CH₇N₇O₄ (Pc), +3.6% (001) biaxial strain by HSE06+D3(BJ) (remark: doubtful) -> CBM effective mass 8.29 m_0
CrMoN2 (Cm) by GGA-PBEsol -> mean atomic volume 9.2 Å³ per atom
InGaSSe (P6₃mc) by rev-vdW-DF2 -> formation energy per atom -0.55 eV/atom
Fe3Pt5CoNi (Pm) by GGA-PBEsol -> formation energy per atom -0.17 eV/atom
C₁₂H₁₂Br₁₂ (P1̄) by SCAN (remark: doubtful: it includes the strain energy of another functional's geometry) -> formation energy per atom -0.08 eV/atom
NiSn₂P₃ (Cm) by OFR2 -> reflectance R at λ = 589 nm 44.38 %, refractive index at a wavelength of 589 nm 3.499, extinction coefficient at 589 nm 2.219, refractive index at a wavelength of 193 nm 1.205, extinction coefficient at 193 nm 2.271
ZrSnSi₂O₈ (I4̄), -1.5% (001) biaxial strain by HSE06 -> computed E_g^dir 4.991 eV, median energy of optical transitions 11.90 eV
Ti₆TaAl₅ (Cmmm) by HSE06 -> computed band-gap energy 0.00 eV
KReF6 (Fm-3m), +3% uniaxial strain along [110] by GGA-PBEsol (remark: doubtful: the average over energy may be far from the value at the Fermi level itself, and can even change the other way) -> electronic DOS in a window of about ±0.2 eV centered on the Fermi energy 1.018 states/eV per atom
CaTi₂O₄ (Cmcm), +0.5% (001) biaxial strain by GGA-PBEsol -> computed band-gap energy 0.00 eV
Pt₄Cu₅Al₃ (P3m1), keeping the Ag₄Cu₅Al₃ lattice by r2SCAN+rVV10 -> computed band-gap energy 0.00 eV
Mg₂ScNi₉ (R3̄m) by r²SCAN (remark: doubtful: it includes the strain energy of another functional's geometry) -> formation energy per atom -0.23 eV/atom
InB₃N₂P₂ (Pmm2), -3% (010) biaxial strain by r2SCAN+rVV10 -> lattice constant a 2.972 Å, unit-cell edge length b 6.716 Å, c lattice constant 5.343 Å, D_calc 3.693 g/cc, mean nearest-neighbor separation 1.667 Å, smallest first-neighbour distance of nitrogen 1.380 Å
BaAuBi (P6₃/mmc) by SCAN -> mean atomic volume 32.4 Å³ per atom; vs experimental value: volume = 31.84 Å³/atom (diffraction)
SbCl5 (P63/mmc) by r²SCAN -> CBM effective mass 0.56 m_0
C20H8Cl4N2 (P21/c), at 3 GPa by HISS -> computed band-gap energy 0.81 eV
Sc3ZrNi2 (P4/mmm) by GGA-PBEsol -> formation energy per atom -0.32 eV/atom
Sr8InN4 (R-3m) by BLYP -> mean atomic volume 31.8 Å³ per atom
SrGeBr₆ (Fm3̄m) by r²SCAN -> computed band-gap energy 0.63 eV
RhSn₄ (P3₁21), +1% (112̄0) biaxial strain by HSE06 -> mean atomic volume 23.3 Å³ per atom
PbBiSe₂F (P4/nmm) by GGA-PBEsol -> extinction coefficient at 193 nm 1.698
Cu3Cd2AsO6 (C2/m) by GGA-PBEsol -> lowest optical phonon frequency at Γ (imaginary shown as negative) 10.57 cm^-1
Hf₂CS (P6₃/mmc), keeping the Hf₂CSe lattice by r²SCAN -> bulk modulus B 136 GPa
LaIr₂Zn₂ (I4/mmm), +1.8% shear, axes [100] and [001] by mBEEF -> electronic DOS in a window of about ±0.2 eV centered on the Fermi energy 0.429 states/eV per atom
Ca₂FeIr₄Ge₃ (P4̄m2) by GGA-PBEsol -> net magnetization 0.30 μB per atom
IrGa₂Al₆ (P6̄2m) by GGA-PBEsol -> second-order elastic constant C33 105.6 GPa, second-order elastic constant C44 37.45 GPa, isotropic Poisson ratio (VRH) 0.299, aggregate compressional wave velocity V_P 5.205 km s⁻¹, polycrystalline transverse sound velocity 2.787 km s⁻¹, elastic Debye temperature θ_D 365.0 K
Cu₇AgIn (Imm2) by MACE-MPA-0 (machine-learned potential) -> G_H 37.38 GPa, Hill-averaged Young's modulus 100.9 GPa, isotropic Poisson ratio (VRH) 0.350, aggregate compressional wave velocity V_P 4.261 km s⁻¹, polycrystalline transverse sound velocity 2.045 km s⁻¹, elastic Debye temperature θ_D 285.6 K
orpiment (As₂S₃), uniaxial strain ∥ [001]: -3.6% by TM -> computed band-gap energy 1.93 eV; vs experimental value: unstrained As2S3 (monoclinic alpha (orpiment), P21/c): band gap = 2.7 eV (optical absorption)
Os₄Ni₅ (I4/mmm) by PBEsol+DMFT -> computed band-gap energy 0.00 eV
Ti₃MoSi₄C₈ (R3m), at 1.5 GPa by optB88-vdW -> electronic DOS in a window of about ±0.4 eV centered on the Fermi energy 0.241 states/eV per atom
Mg₄SnSiO₈ (P3m1), uniaxial strain ∥ [11̄00]: +1% by HSE03 -> computed E_g^dir 4.499 eV
Zn2SnSiAs4 (I-4) by revTPSS (remark: doubtful: it includes the strain energy of another functional's geometry) -> formation energy per atom -0.14 eV/atom